Calculated properties

DFT (PBEsol) predicts that perovskite SrFeO3 has an electronic density of states near the Fermi level (within about 0.2 eV) of 0.223 states/eV per atom, a spin polarization near EF of -31.09 % and a largest on-site spin moment of 2.786 μB. Measurements on SrFeO3 (Pm-3m) find an ordered moment of 2.96 μB (cubic perovskite, single crystal, for Fe, 2 K, single-crystal neutron diffraction).
r2SCAN meta-GGA predicts that B1 Ga3 P4 [R3m, rhombohedral] has an E_form of -0.33 eV per atom.
PET-OMat-S (machine-learned potential) gives Ca1 Mg2 O4 V1 [Cmmm, orthorhombic] (remark: not the ground state) an average volume per atom of 11.1 Å³ per atom.
r2SCAN meta-GGA gives Hf1 Mg1 Pt2 [Fm-3m, cubic] a C44 of 71.54 GPa, a VRH Poisson's ratio of 0.382, a vL (polycrystal) of 3.991 km/s, a transverse acoustic velocity vT in polycrystalline form of 1.744 km/s and a Debye characteristic temperature from elastic data of 228.4 K.
HSE06 hybrid DFT gives La4 O8 Pd3 [I4/mmm, tetragonal] (+0.8% biaxial strain in the (001) plane) an electronic density of states near the Fermi level (within about 0.4 eV) of 0.132 states/eV per atom, an E_strained − E_unstrained of 2.433 meV atom⁻¹ and a mean biaxial stress (tension positive) of 3.303 GPa.
DFT-LDA predicts that S5 Te3 V3 Zr1 [P3m1, trigonal] (on the lattice of Hf3ZrS5Te3) has an electronic density of states near the Fermi level (within about 0.4 eV) of 0.774 states/eV per atom, a spin polarization near EF of 71.63 % and a largest on-site spin moment of 1.316 μB.
SevenNet-l3i5 (machine-learned potential) predicts that Ge2 Ni1 Pd2 Ru1 [P-4m2, tetragonal] has an average volume per atom of 14.7 Å³ per atom.
HSE06 hybrid DFT gives Au1 K4 P2 Rb1 [R-3m, rhombohedral] an a-axis length of 5.661 angstrom, a c-axis lattice parameter of 26.87 angstrom, a volumetric mass density of 3.345 g/cm^3 and a mean nearest-neighbour distance of 3.027 angstrom.
r2SCAN meta-GGA predicts that SrNiSO6 [P312] has an electron effective mass m* of 2.97 m0.
r²SCAN+D3(BJ) predicts that Ge2AsPSe2 [P-1] has an average distance d_avg from P to the 3 nearest atoms of 2.363 angstrom.
DFT (PBEsol) gives Ge1 Hf1 O4 [Cmmm, orthorhombic] a low-frequency dielectric constant of 20.4.
HSE06 hybrid DFT predicts that Al3P2Sb [I-4m2] has a theoretical direct gap Eg,dir of 1.901 eV.
SevenNet-l3i5 (machine-learned potential) gives Al1 Hf1 Ni1 Pd1 [F-43m, cubic] a C11 of 148.2 GPa, a C12 of 144.2 GPa and a C44 of -49.12 GPa.
HSE06+BSE gives MgTiF6 [Fm-3m] (on the lattice of MgHfF6) a ground-state direct-exciton binding energy of 3.711 eV, a lowest bright exciton energy of 4.276 eV and a n_BSE(589 nm) of 1.558.
DFT (PBEsol) predicts that Al1 N1 (-2.25% biaxial strain in the (11-20) plane) has an E_strained − E_unstrained of 13.01 meV atom⁻¹ and a mean biaxial stress (tension positive) of -8.658 GPa.
r²SCAN-L gives Ag1 Au1 Te1 Y2 [Amm2, orthorhombic] an average volume per atom of 26.6 Å³ per atom.
DD-r²SCANH predicts that Br4 I2 K2 Li1 Sc1 [I4/m, tetragonal] (-1.5% biaxial strain in the (110) plane) has a theoretical direct gap Eg,dir of 5.391 eV.
PBEsol+D3 predicts that RbMgCl3 [Pm-3m] (+0.5% biaxial strain in the (110) plane) has an E_strained − E_unstrained of 0.088 meV atom⁻¹ and a mean biaxial stress (tension positive) of 0.386 GPa.
r2SCAN meta-GGA gives Al1 Li1 Rh2 [Fm-3m, cubic] a min. optical phonon freq. at Γ (imag. as negative) of 173.6 1/cm.
r2SCAN meta-GGA predicts that Rh1 Ti2 [I4/mmm, tetragonal] (-1% uniaxial strain along [001]) has a min. optical phonon freq. at Γ (imag. as negative) of 175.2 1/cm.
r2SCAN meta-GGA predicts that Ir2 Nb1 [I4/mmm, tetragonal] has a min. optical phonon freq. at Γ (imag. as negative) of 64.18 1/cm.
HSE03 gives Al1 Mg1 Si2 Y1 [P3m1, trigonal] an electronic density of states near the Fermi level (within about 0.2 eV) of 0.136 states/eV per atom, an isotropic shear modulus μ (Hill approximation) of 51.25 GPa, a Young's modulus E in the Hill approximation of 124.8 GPa, a C11 of 142.5 GPa, a C12 of 48.56 GPa and a C13 of 37.66 GPa.
HSE06 hybrid DFT predicts that Hf2 In1 N1 [P6_3/mmc, hexagonal] has an electronic density of states near the Fermi level (within about 0.2 eV) of 0.302 states/eV per atom, an isotropic shear modulus μ (Hill approximation) of 103.5 GPa, a Young's modulus E in the Hill approximation of 254.0 GPa, a C11 of 302.0 GPa, a C12 of 74.30 GPa and a C13 of 98.09 GPa.
TM gives BaNi3Li2 [P6/mmm] an E_form of 0.16 eV per atom.
rev-vdW-DF2 gives ordered Cd2PbS0.5Se2.5 [P3m1, trigonal] (remark: doubtful: it includes the strain energy of another functional's geometry) an E_form of -0.49 eV per atom.
r2SCAN meta-GGA predicts that La2Pd2O5 [P42/m] (+4.5% shear strain between [001] and [110]) has a low-frequency dielectric constant of 17.7.
DFT (PBEsol) gives Fe6 Si1 Zn1 [P4/mmm, tetragonal] a min. optical phonon freq. at Γ (imag. as negative) of 92.83 1/cm.
MACE-MPA-0 (machine-learned potential) gives Ag8 Sc1 Ti1 [P4/m, tetragonal] an isotropic shear modulus μ (Hill approximation) of 32.00 GPa, a Young's modulus E in the Hill approximation of 85.93 GPa, a C11 of 126.2 GPa, a C12 of 73.56 GPa, a C13 of 79.41 GPa and a C33 of 105.5 GPa.
DD-r²SCANH predicts that BeZnS2 [P-4m2] (-1.5% uniaxial strain along [001]) has a theoretical band gap of 4.64 eV.
r2SCAN meta-GGA gives Cd1 In1 Sb1 Te1 [R3m, rhombohedral] an E_form of -0.39 eV per atom.
DFT-LDA predicts that Ge1 P1 Ru2 Sr1 [I4mm, tetragonal] has an average volume per atom of 17.5 Å³ per atom.
HSE06 hybrid DFT gives As1 Cu1 Zn1 [P6_3mc, hexagonal] (+0.8% biaxial strain in the (11-20) plane) an average volume per atom of 18.3 Å³ per atom.